{"compound": "ordered Ga0.75Al0.25P0.75As0.25", "space_group": "R3m, No. 160", "system": "-1.5% biaxial strain in the (11-20) plane", "method": "GFN1-xTB (tight binding)", "volume [Å³ per atom]": 22}
{"compound": "Y3ScO6", "space_group": "P3m1, No. 156", "method": "PBE", "mean electron effective mass [electron masses]": 1.22}
{"compound": "zinc silicon nitride", "space_group": "R-3m, No. 166", "system": "on the lattice of ZnGeN2", "method": "GW (G₀W₀@PBE)", "calculated smallest direct gap [eV]": 3.179}
{"compound": "CdSSe4", "space_group": "Pmn2_1, No. 31", "system": "-1.6% uniaxial strain along [100]", "method": "r²SCAN+D3(BJ)", "hole mass (harmonic mean over directions) [m_e]": 0.535, "energy relative to the unstrained cell [meV/atom]": 1.374, "uniaxial stress, positive in tension [GPa]": -0.804}
{"compound": "CaMnSSe", "space_group": "Cm, No. 8", "system": "-0.8% uniaxial strain along [100]", "method": "PET-OMat-S (machine-learned potential)", "energy relative to the unstrained cell [meV/atom]": 0.296, "uniaxial stress, positive in tension [GPa]": -0.574}
{"compound": "ordered BaZr0.5Ti0.5O3", "space_group": "P4/mmm, No. 123", "system": "-1.5% uniaxial strain along [001], other dimensions held", "method": "LDA", "calculated smallest direct gap [eV]": 2.004}
{"compound": "Pb2ZnO3", "space_group": "C2/m, No. 12", "method": "PBEsol+D3(BJ)", "remark": "doubtful: it includes the strain energy of another functional's geometry", "formation energy [eV per atom]": -1.1}
{"compound": "ordered Mg0.5Zn0.5Sn2O5", "space_group": "Amm2, No. 38", "system": "-2% biaxial strain in the (001) plane", "method": "rigid-ion Morse (force field)", "energy relative to the unstrained cell [meV/atom]": 10.53, "mean in-plane stress, positive in tension [GPa]": -6.703}
{"compound": "SrC2N2S2", "space_group": "C2/c", "system": "-1% biaxial strain in the (001) plane", "method": "PBEsol", "hole mass (harmonic mean over directions) [m_e]": 1.788, "energy relative to the unstrained cell [meV/atom]": 0.787, "mean in-plane stress, positive in tension [GPa]": -0.548}
{"compound": "zinc tin antimonide", "space_group": "P-4m2, No. 115", "method": "PET-OMat-S (machine-learned potential)", "remark": "without LO-TO splitting", "highest zone-center phonon frequency [cm⁻¹]": 185}
{"compound": "tetragonal SRO", "space_group": "I4/mcm, No. 140", "system": "-2% biaxial strain in the (001) plane", "method": "PBEsol", "volume [Å³ per atom]": 12, "expt.": "unstrained SrRuO3 (Pnma): volume 12.08 Å³/atom (diffraction)"}
{"compound": "SbScAl2O6", "space_group": "R3, No. 146", "method": "SevenNet-0 (machine-learned potential)", "bulk modulus [GPa]": 141}
{"compound": "SrAl2ZrO6", "space_group": "P4/mmm, No. 123", "method": "MACE-MPA-0+D3(BJ) (machine-learned potential)", "bulk modulus [GPa]": 195}
{"compound": "AlB2As3", "space_group": "P-6m2", "method": "PBE+D3(BJ)", "density [g/cm³]": 4.308, "mean distance to the nearest neighbour [Å]": 2.095, "lattice constant a [Å]": 3.387, "mean distance from the As site to its 3 nearest neighbours [Å]": 2.157}
{"compound": "ordered KSnAs0.5Sb0.5", "space_group": "P3m1, No. 156", "system": "-2% uniaxial strain along [1-100]", "method": "PET-OMAD-S+D3(BJ) (machine-learned potential)", "energy relative to the unstrained cell [meV/atom]": 1.444, "uniaxial stress, positive in tension [GPa]": -0.737}
{"compound": "In2GaAs3", "space_group": "I-4m2", "method": "PBE", "volume [Å³ per atom]": 28}
{"compound": "Ag3In3Sn2", "space_group": "Pmm2, No. 25", "system": "at 4 GPa", "method": "r²SCAN", "density of states within about 0.2 eV of the Fermi level [states/eV per atom]": 0.340}
{"compound": "LiAuTaBr6", "space_group": "R3, No. 146", "method": "rev-vdW-DF2", "volume [Å³ per atom]": 27}
{"compound": "2H-molybdenum ditelluride", "method": "HSE06@PBE", "calculated band gap [eV]": 1.1, "expt.": "band gap 1.0 eV (2H, bulk, indirect)"}
{"compound": "Mn2Ni4MgGa", "space_group": "R-3m", "method": "vdW-DF-cx", "net magnetic moment [μB per atom]": 1.0}
{"compound": "ordered Mg0.75Zn0.25O", "space_group": "C2/m, No. 12", "system": "C2/m order with 46% unlike pairs", "method": "PBEsol", "volume [Å³ per atom]": 9}
{"compound": "VPtSe4", "space_group": "P-3m1, No. 164", "method": "PBE+D3(BJ)", "density of states within about 0.2 eV of the Fermi level [states/eV per atom]": 0.435, "spin polarisation near the Fermi level [%]": 77.41, "largest spin moment on one atom [μB]": 1.321}
{"compound": "CdHgSTe", "space_group": "P3m1", "system": "-0.8% biaxial strain in the (0001) plane", "method": "PET-OMat-S+D3(BJ) (machine-learned potential)", "energy relative to the unstrained cell [meV/atom]": 0.954, "mean in-plane stress, positive in tension [GPa]": -0.625}
{"compound": "Ge2Sc2S5", "space_group": "P-3m1", "method": "r²SCAN+rVV10", "hole mass (harmonic mean over directions) [m_e]": 0.373}
{"compound": "ordered RuGe0.25Si0.75", "space_group": "R3, No. 146", "method": "PBEsol", "calculated smallest direct gap [eV]": 0.287}
{"compound": "HfZrPtSe6", "space_group": "P3m1, No. 156", "method": "PBE+D3(BJ)", "volume [Å³ per atom]": 23}
{"compound": "zinc metasilicate", "space_group": "C2/m, No. 12", "system": "+2% uniaxial strain along [010]", "method": "HSE06@PBE", "calculated smallest direct gap [eV]": 4.564}
{"compound": "Sn2ZrTiO6", "space_group": "Amm2", "method": "SevenNet-l3i5 (machine-learned potential)", "formation energy [eV per atom]": -2.3}
{"compound": "Y2MgSe4", "space_group": "Fd-3m, No. 227", "method": "PBEsol", "density [g/cm³]": 4.479, "mean distance to the nearest neighbour [Å]": 2.659, "lattice constant a [Å]": 11.54, "mean distance from the Mg site to its 4 nearest neighbours [Å]": 2.590, "expt.": "a = 11.57 Å (spinel)"}
{"compound": "Ta3V3C2N", "space_group": "P3, No. 143", "method": "LDA", "calculated band gap [eV]": 0.0}
{"compound": "Co3Cu3Sn2", "space_group": "R-3m, No. 166", "method": "vdW-DF-cx", "remark": "doubtful: it includes the strain energy of another functional's geometry", "formation energy [eV per atom]": 0.1}
{"compound": "V3Mn3Sn2", "space_group": "Amm2, No. 38", "system": "+1.6% biaxial strain in the (001) plane", "method": "PBEsol", "longest distance from Mn to its first shell of neighbours [Å]": 2.850, "strain normal to the (001) plane [%]": -1.543}